DFT results

[PW91] CaIn [Pm-3m]: volume = 29.2 Å³ per atom
[GGA-PBE] LaPb3 [Pm-3m], in the LaSn3 lattice: density of states within about 0.2 eV of the Fermi level = 0.654 states/eV per atom
[Stillinger-Weber (force field)] CdHgSSe [R3m]: volume = 26.4 Å³ per atom
[PBE0@PBE] KO4I [I41/a]: calculated smallest direct gap = 5.227 eV
[DFT-LDA] ordered Sn0.5Si0.5Ge2Pb [Amm2], +1.5% biaxial strain parallel to (010) (remark: doubtful: the average over energy may be far from the value at the Fermi level itself, and can even change the other way): density of states within about 0.2 eV of the Fermi level = 0.074 states/eV per atom
[GGA-PBEsol] MgCdSn2P4 [I-4], +3% biaxial strain in the (001) plane: volume = 25.5 Å³ per atom
[PET-OMAD-S (machine-learned potential)] Sc2Pt8GaSb [R3m]: volume = 17.4 Å³ per atom
[GGA-PBE] ordered InSb0.5As0.5 [P-4m2], P-4m2-type order, 67% pairs of dissimilar atoms: calculated band gap = 0.00 eV [expt.: InSb0.5As0.5 (alloy, zinc blende, F-43m): band gap = 0.11 eV (film, 5 K, magneto-infrared transmission)]
[revPBE] HfSi3O8 [P2/m], in the GeSi3O8 lattice: hole mass (harmonic mean over directions) = 1.671 m_e
[r²SCAN] wurtzite ZnTe [P63mc]: melting point = 1401 K [expt.: ZnTe (zincblende, F-43m): melting point = 1300 °C]
[r²SCAN] rhombohedral BiFeO3 [R3c] (remark: doubtful: it includes the strain energy of another functional's geometry): energy of formation = -1.47 eV per atom
[SevenNet-0 (machine-learned potential)] SnGe3Si2N8 [Pm]: energy of formation = -0.36 eV per atom
[WC] Heusler VFe2Si: volume = 10.9 Å³ per atom [expt.: volume = 11.15 Å³/atom (diffraction)]
[GGA-PBE] ordered Ba0.5Ca0.5SnO3 [P4/mmm]: lowest optical phonon at the zone centre (negative if imaginary) = -151.8 cm⁻¹
[PET-OMAD-S (machine-learned potential)] ordered Hf0.5Ti0.5O2 [Pmn21]: volume = 18.5 Å³ per atom
[PET-OMat-S (machine-learned potential)] CoNiGeSi [P21], -2% biaxial strain in the (001) plane: volume = 11.7 Å³ per atom